DFT results

half-Heusler ScPtSb, -3% biaxial strain in the (110) plane, other dimensions held by TPSSh → theoretical smallest direct gap 1.679 eV
CdZn2S2Se (space group C222), +1.5% biaxial strain in the (001) plane, other dimensions held by Stillinger-Weber (force field) (remark: doubtful: it relaxed to a cell whose proportions differ from the given one's by over 8%) → energy relative to the unstrained cell 6.059 meV/atom, mean in-plane stress, positive in tension 2.866 GPa
HfZrSi (space group Ima2) by GGA-PBEsol → volume 18.5 Å³/atom
YAg2Al (space group P63/mmc), on the lattice of YPd2Al by rMS-RPBEl → theoretical band gap 0.00 eV
In2Sc2Zr (space group I4/mmm) by TM → energy of formation -0.17 eV/atom
In5PAs3Sb (space group Imm2) by r²SCAN → energy of formation -0.34 eV/atom
ordered Sr0.5Ca1.5Zn (space group P4mm) by GGA-PBEsol → density of states within about 0.2 eV of the Fermi level 0.779 states/eV per atom, shear modulus (Hill average) 16.02 GPa, Young's modulus (Hill average) 39.52 GPa, elastic constant C11 50.21 GPa, elastic constant C12 10.07 GPa, elastic constant C13 16.88 GPa
PtHg2Zn3 (space group P4/mmm) by PET-MAD-S 1.6 (machine-learned potential) → energy of formation -0.09 eV/atom
Mn5Ga (space group Cmmm) by optB88-vdW → net moment 0.57 μB/atom
Ba2AgP (space group R3m) by LDA → volume 34.7 Å³/atom
Cs2KZrOH5 (space group I4mm), +0.5% uniaxial strain along [100] by GGA-PBEsol (remark: without LO-TO splitting) → top optical phonon 1440 cm-1
TaNbW2C2 (space group P3m1) by TPSS → density of states within about 0.2 eV of the Fermi level 0.341 states/eV per atom
AlSn3C3N (space group Pm) by r²SCAN → hole mass (harmonic mean over directions) 0.334 m_e
TiSi2-type RuAl2, -0.5% biaxial strain in the (100) plane by rev-vdW-DF2 → volume 13.9 Å³/atom
Te4AsP3Se2 (space group Cm) by GW (G₀W₀@r²SCAN) → theoretical band gap 0.58 eV
MgHg2Zn3S6 (space group P3m1) by r²SCAN → theoretical band gap 1.23 eV
TaCoIrAl (space group Pmmm), on the lattice of TaRuIrAl by GGA-PBEsol → lowest optical phonon at the zone centre (negative if imaginary) 54.88 cm⁻¹
Ti2V3Pd (space group R-3m) by HSE → energy of formation -0.18 eV/atom
CaIn4BiSb (space group Cm) by PET-MAD-S 1.6 (machine-learned potential) (remark: doubtful: it relaxed to a cell whose proportions differ from the given one's by over 8%) → bulk modulus 34 GPa
Cu2Al2SeS3 (space group C2), -1% uniaxial strain along [010] by HSE → lattice constant a 11.93 Å, lattice constant b 5.352 Å, lattice constant c 5.439 Å, density 3.814 g/cm³, mean distance to the nearest neighbour 2.295 Å, shortest distance from Se to its first shell of neighbours 2.379 Å
WOF3 (space group Cmcm) by r²SCAN+rVV10 → energy of formation -2.67 eV/atom
Ti2InN (space group C2/m) by HSE → volume 14.1 Å³/atom
Ca2SbH (space group P4/nmm) by PET-MAD-S 1.6 (machine-learned potential) → volume 22.8 Å³/atom
chalcopyrite CuInSe2 (space group I-42d), +0.8% biaxial strain in the (110) plane by HSE → volume 25.1 Å³/atom; vs experimental value: unstrained CuInSe2 (I-42d): volume 24.24 Å³/atom (diffraction)
BeHgMg2Se4 (space group R3m), on the lattice of BeHgMg2S4 by GGA-PBEsol (remark: without LO-TO splitting) → top optical phonon 569 cm-1
NaCaBi (space group F-43m) by LDA (VWN) (remark: doubtful: the result may owe much to the strain of another method's geometry) → theoretical smallest direct gap 0.996 eV
SnCoGe (space group F-43m) by LDA → volume 16.4 Å³/atom
BaZnGa2Mg (space group I-4m2) by LDA → volume 22.2 Å³/atom
Ag3Ga (space group Pm-3m), +0.8% biaxial strain in the (111) plane by PET-OMat-S (machine-learned potential) (remark: without LO-TO splitting) → top optical phonon 148 cm-1
YInF6 (space group Fm-3m) by M06 → theoretical smallest direct gap 7.954 eV
Cs5K3S2Se2 (space group Cm) by PET-OMAD-S (machine-learned potential) → shear modulus (Hill average) 5.28 GPa, Young's modulus (Hill average) 14.28 GPa, highest zone-centre vibration of the computed cell 170.0 cm⁻¹, energy of mixing from Cs4SSe and K4SSe in the R-3m structure 20.94 meV/atom, Poisson's ratio (Hill average) 0.353, longitudinal speed of sound in a polycrystal 2.635 km/s
Tl2CaF4 (space group I4/mmm) by r²SCAN → theoretical band gap 4.30 eV